First-principles data

According to PBEsol, a (001) slab of iron diantimonide (FeSb2) in Pnnm, orthorhombic (6.2 Å thin film) (remark: doubtful) has a work function of 4.33 eV.

At the PET-OMAD-S+D3(BJ) (machine-learned potential) level, GaBNP in R3m, rhombohedral shows an energy of formation of -0.54 eV per atom.

At the PBEsol level, a (001) slab of lithium niobate (LiNbO3) in C2/c, monoclinic (4.9 Å thin film) shows an electron affinity of 3.38 eV. Experiment gives LiNbO3 (R3c) an electron affinity of 1.5 eV.

According to PBEsol, a neutral interstitial O atom (O_{i}) in pyrite-type ruthenium ditelluride (24-atom supercell) has a density of states within about 0.4 eV of the Fermi level of 0.126 states/eV per atom.

According to r2SCAN, GeSiN2O in Cc, monoclinic (remark: doubtful: it includes the strain energy of another functional's geometry) has an energy of formation of -1.28 eV per atom.

At the r2SCAN level, a (100) slab of Ti2IrNiGe2 in Pmn21, orthorhombic (5.8 Å thin film) shows a work function of 4.58 eV.

At the PBEsol level, a (100) film of TaWGe2Si2 (approximately 8 Å thick, indexed in the unit cell of the ordered structure) shows a density of states within about 0.2 eV of the Fermi level of 0.691 states/eV per atom.

At the PBEsol level, the neutral Sc self-interstitial (Sc_{i}) in Sc2YInO6 in R3, rhombohedral (pure-element reservoirs, 40-atom supercell) shows a defect formation energy of 1.26 eV.

According to LDA, the (010) surface of SnSi2Ge3 in Imm2 (18.0 Å film, hydrogen-capped) has an electron affinity of 3.84 eV.

According to BLYP, Re substituting for W in WSBr in F-43m (1 in 8) (remark: doubtful) has a net spin moment of the cell of 0.430 μB and a largest spin moment on one atom of 0.163 μB.

At the PBE level, MgB2TiO6 in R-3, rhombohedral shows a lattice constant a of 4.684 Å and a lattice constant c of 14.76 Å.

According to HSE06@PBE, the (10-10) surface of CsCdBr3 in P63/mmc (6.6 Å film) has a theoretical band gap of 4.33 eV. In the lab, bulk CsCdBr3 (P63/mmc) shows an optical gap of 4.1 eV (experimental value quoted from earlier work).

At the PBEsol level, a neutral Mg vacancy (V_{Mg}) (next to 4 S) in Mg2Zn3S4Se in Cm, monoclinic (30-atom supercell) (remark: doubtful: the moment doesn't fit the electron count, so bands are partly filled on this k-mesh) shows a theoretical widest gap near the Fermi level of 1.907 eV and a theoretical gap between filled and empty levels of 0.000 eV.

At the PBE level, a (11-20) slab of ordered Hf0.5Zr0.5 in P-6m2, hexagonal (8.0 Å thin film) shows a work function of 3.15 eV.

At the PBEsol level, ordered PtIn1.5Al0.5 in Cmmm, orthorhombic shows a theoretical band gap of 0.00 eV.

According to PBE, a (100) slab of MgSb2 in P21/m, monoclinic (9.1 Å thin film) has a theoretical band gap of 0.00 eV.

According to HSE06@PBE, a (110) slab of aluminum antimonide (AlSb) in F-43m, cubic (17.6 Å thin film) has an electron affinity of 3.88 eV. Experimentally, it has an electron affinity of 3.65 eV (single crystal, (110) face, photoelectric threshold minus gap).

At the PBE level, Na2BiSbO6 in R3, rhombohedral (remark: doubtful) shows a hole mass (harmonic mean over directions) of 6.540 m_e.

At the HSE06@PBE level, a (110) slab of zinc-blende ZnS (7.7 Å thin film) shows a theoretical band gap of 3.52 eV. In experiments on bulk ZnS (zinc blende, F-43m), the band gap is 3.68 eV (direct, bulk).

According to PBE0@PBE, a sheet of WSeTe in R3m, rhombohedral (layer number N = 1) has a theoretical band gap of 2.59 eV.

At the WC level, a (110) slab of osbornite (titanium nitride) (9.0 Å thin film) shows a density of states within about 0.2 eV of the Fermi level of 0.385 states/eV per atom.

At the LDA level, the (010) surface of Ga4AlP5 in Imm2 (9.7 Å film) shows an electron affinity of 4.63 eV.

According to PBEsol, a neutral Ga antisite on the In site (Ga_{In}) (next to 1 P and 3 Sb) in InGaPSb in R3m, rhombohedral (32-atom supercell) has a mean outward shift of the defect site's first shell of neighbours of -0.127 Å and a largest shift of a host atom of 0.173 Å.

At the PBEsol level, a neutral Si interstitial in Sn2GeSi5 in P-42m (32-atom cell, from the pure elements) shows a defect formation energy of 2.89 eV.